Q: What does HSE06 give for Tc13ZnSi21P [No. 2]?
A: The calculated least direct gap is 1.53 eV.

Q: What does HSE06 give for CoPS [No. 31]?
A: The calculated least direct gap is 1.89 eV.

Q: What does HSE06 give for Bi2ZrMoO8 [No. 5]?
A: The calculated least direct gap is 2.63 eV and the density is 7.55 g/cm³.

Q: What does HSE06 give for Ba2CdP2 [No. 36]?
A: The calculated least direct gap is 1.40 eV.

Q: What does HSE06 give for LiTeF5 [No. 79]?
A: The calculated least direct gap is 7.27 eV.

Task: estimate the r²SCAN result for CaGa2As2 [No. 166].
Answer: calculated least direct gap 0.22 eV

Q: What does HSE06 give for RhVO4 [No. 109]?
A: The calculated least direct gap is 1.38 eV.

Q: What does HSE06 give for SrBe2Br6 [No. 12]?
A: The calculated least direct gap is 5.38 eV.

Task: estimate the r²SCAN+rVV10 result for CsCu2Br3 [No. 63].
Answer: calculated least direct gap 1.88 eV
Experimentally, it has an optical gap of 3.89 eV (powder, photoluminescence excitation peak at room temperature).

Q: What does HSE06 give for Bi2Br3Cl3 [R32]?
A: The calculated least direct gap is 2.82 eV.

Q: What does HSE06 give for Na2MgSnS4 [No. 10]?
A: The calculated least direct gap is 1.88 eV.

Task: estimate the HSE06 result for CaLaO(BO3) [No. 146].
Answer: calculated least direct gap 5.61 eV